evGW0@PBEsol predicts that CdZrSi₂O₇ (space group No. 5) has a calculated lowest direct band-gap energy E_dir of 6.174 eV.
r²SCAN predicts that C₃H₅N₉ (space group No. 2) (+1% (001) biaxial strain) has a calculated lowest direct band-gap energy E_dir of 3.753 eV.
HSE06+D3 gives Ti₂Sn₂S₅Se₃ (space group No. 156) (external pressure of 2 GPa) a calculated lowest direct band-gap energy E_dir of 0.910 eV.
GGA-PBEsol gives Ba2AlNbO6 (space group Fm-3m) (+1% biaxial strain in the (111) plane) a calculated lowest direct band-gap energy E_dir of 2.992 eV.
HSE gives Na4MgSi2Se6 (space group C2) (-3% uniaxial strain along [100], other dimensions held) a calculated lowest direct band-gap energy E_dir of 3.829 eV, an E(ε) − E(0) of 5.210 meV per atom and a uniaxial tensile stress (negative in compression) of -2.138 GPa. As measured, unstrained Na4MgSi2Se6 (C2) has a band gap of 2.85 eV (UV-vis-NIR diffuse reflectance).
DD-PBE0 gives HgGaCl₄ (space group No. 2) (-1.2% [100] uniaxial strain) a calculated lowest direct band-gap energy E_dir of 5.237 eV.
HSE06+D3(BJ) gives C₁₄H₁₄B₂N₂O₁₂Pt (space group No. 2) (external pressure of 1.5 GPa) a calculated lowest direct band-gap energy E_dir of 2.825 eV.
sX-LDA predicts that AgAlSe₂O₈ (space group No. 12) has a calculated lowest direct band-gap energy E_dir of 4.588 eV.
GGA-PBEsol gives B₃P₂As (space group No. 25) (external pressure of 4 GPa) a calculated lowest direct band-gap energy E_dir of 1.109 eV.
r²SCAN gives a 2D form of C₃NH₅Br a calculated lowest direct band-gap energy E_dir of 4.372 eV.
PBE0 predicts that BaIn₄O₇ (space group No. 59) has a calculated lowest direct band-gap energy E_dir of 3.705 eV and a median of the energy distribution of optical transitions of 10.41 eV.
GGA-PBEsol gives Cd₃HgS₂Se₂ (space group No. 160) a calculated lowest direct band-gap energy E_dir of 0.152 eV.
DD-r2SCANH predicts that CsIBr₆ (space group No. 148) has a calculated lowest direct band-gap energy E_dir of 3.447 eV and a median of the energy distribution of optical transitions of 5.150 eV.
HSE predicts that FrMnBi (space group No. 129) (using the FrMnSb cell parameters) has a calculated lowest direct band-gap energy E_dir of 1.009 eV and a maximum local spin moment of 4.334 μ_B.
BEEF-vdW predicts that C₁₂H₆Se₆ (space group No. 15) has a calculated lowest direct band-gap energy E_dir of 1.072 eV.
HSE predicts that B₄P₃As (space group No. 156) has a calculated lowest direct band-gap energy E_dir of 3.408 eV.
r²SCAN gives N-Nb₂O₅ (space group No. 12) (+1.5% (100) biaxial strain) a calculated lowest direct band-gap energy E_dir of 2.485 eV. Experimentally, unstrained Nb2O5 (orthorhombic, Pbam) has a band gap of 3.5 eV.
evGW@r2SCAN gives Ca2TiSe4 (space group Cmmm) a calculated lowest direct band-gap energy E_dir of 2.253 eV and a median of the energy distribution of optical transitions of 6.070 eV.
HSE gives PbAl₂O₄ (space group No. 11) (using the CaAl₂O₄ cell parameters) a calculated lowest direct band-gap energy E_dir of 4.326 eV.
HSE predicts that Mo3WO12 (space group Cm) (+3% biaxial strain in the (001) plane, other dimensions held) has a calculated lowest direct band-gap energy E_dir of 3.393 eV.
HSE06+D3 predicts that Zr₂Sn₂S₅Se₃ (space group No. 156) (external pressure of 2 GPa) has a calculated lowest direct band-gap energy E_dir of 1.980 eV.
PBE0 gives NaBa2O6Br (space group Fm-3m) a calculated lowest direct band-gap energy E_dir of 3.289 eV.
r²SCAN predicts that RbNa₂Tl₃I₆ (space group No. 12) has a calculated lowest direct band-gap energy E_dir of 3.218 eV.
vdW-DF2 predicts that Ti₃PtS₈ (space group No. 164) (using the Hf₃PtS₈ cell parameters) has a calculated lowest direct band-gap energy E_dir of 0.346 eV.